Simulation summary

Task: estimate the PBEsol result for Bi<sub>Si</sub> (site 1 of 2) in alpha-trisilicon tetranitride (1 out of 12).
Answer: cell spin magnetic moment 0.999 Bohr magnetons and largest atomic spin magnetic moment 0.229 Bohr magnetons

Q: What does LDA give for cubic strontium titanium oxide (Pm-3m, cubic)?
A: The V/N is 12 Å³/atom.
Measurements on it find a volume of 11.91 Å³/atom (diffraction).

Task: estimate the PBE+D3(BJ) result for rhombohedral InGaSe<sub>2</sub> (R3m, rhombohedral).
Answer: cell length a 3.897 Å, c-axis lattice parameter 24.46 Å, mass density 5.303 g/cm³, mean distance to the closest neighbouring atom 2.572 Å and average interlayer spacing 8.153 Å

Task: estimate the PBEsol result for the (11-20) surface of GaBSb2 (P3m1) (4.0 Å film).
Answer: ionization energy 5.1 eV

Task: estimate the HSE06 result for the (10-10) surface of alpha-quartz SiO2 (P3121) (10.0 Å film).
Answer: calculated band gap 5.6 eV
Experimentally, bulk SiO2 (quartz, P3121) has a band gap of 9.0 eV (approximate).

Q: What does HSE06@PBE give for a (010)-oriented orthorhombic PbZrS<sub>3</sub> surface (Pnma, orthorhombic) (3.7 Å thick film)?
A: The CBM depth below vacuum is 3.5 eV.

Q: What does PBE give for TiPdNi2Si4 (Pm)?
A: The density of states N(E) averaged over approximately E<sub>F</sub> ± 0.4 eV is 0.546 states/eV per atom.

Q: What does revPBE+D3 give for neutral v<sub>N</sub> (next to 2 Al, 1 Ga and 1 In) in monoclinic In<sub>2</sub>GaAl<sub>3</sub>N<sub>6</sub> (Cm, monoclinic) (periodic cell with 36 atoms) (remark: doubtful)?
A: The cell spin magnetic moment is 0.000 Bohr magnetons and the largest atomic spin magnetic moment is 0.000 Bohr magnetons.

Task: estimate the LDA result for As<sub>Se</sub> in antifluorite dilithium selenide (1 out of 16).
Answer: substitution energy 3.1 eV

Task: estimate the LDA result for cubic Rb<sub>2</sub>TeBr<sub>6</sub> (rubidium hexabromotellurate(IV)) (Fm-3m, cubic).
Answer: E<sub>f</sub> -1.3 eV per atom

Task: estimate the PBE result for a (11-20)-oriented wurtzite zinc(II) sulfide surface (P6<sub>3</sub>mc, hexagonal) (9.5 Å thick film) (remark: doubtful: it includes the strain energy of another functional's geometry).
Answer: surface energy per unit area 0.5 J/m²

Q: What does SevenNet-0 (machine-learned potential) give for rhombohedral KLiNb<sub>2</sub>O<sub>6</sub> (R3, rhombohedral)?
A: The elastic tensor component C<sub>11</sub> is 93.58 GPa, the elastic tensor component C<sub>12</sub> is 53.94 GPa, the elastic tensor component C<sub>13</sub> is 25.27 GPa, the elastic tensor component C<sub>33</sub> is 156.7 GPa, the elastic tensor component C<sub>44</sub> is -97.73 GPa and the frequency of the highest optical mode at Γ in the computed cell is 873.6 cm^-1.

Task: estimate the PBE result for Hf substituting for Zr (site 2 of 2) in Zr2GeSiO8 (I-4) (1 in 4).
Answer: cell length a 4.843 Å and ⟨d⟩ from the doped site to its 8 NNs 2.209 Å

Q: What does HSE06@PBE give for a (11-20)-oriented trigonal GaAl<sub>2</sub>As<sub>2</sub>P surface (P3m1, trigonal) (7.9 Å thick film)?
A: The calculated band gap is 1.9 eV.

Task: estimate the LDA result for neutral v<sub>B</sub> in orthorhombic BN (boron nitride) (Fmm2, orthorhombic) ((010)-oriented, in-plane biaxial strain of +0.75%, supercell size 24 atoms) (remark: doubtful: the moment doesn't fit the electron count, so bands are partly filled on this k-mesh).
Answer: cell spin magnetic moment 2.5 Bohr magnetons and largest atomic spin magnetic moment 0.421 Bohr magnetons

Q: What does MACE-MPA-0 (machine-learned potential) give for a (11-20) slab of trigonal NiSi<sub>2</sub> (nickel disilicide) (P-3m1, trigonal) (4.3 Å thick film)?
A: The surface energy per unit area is 1.1 J/m².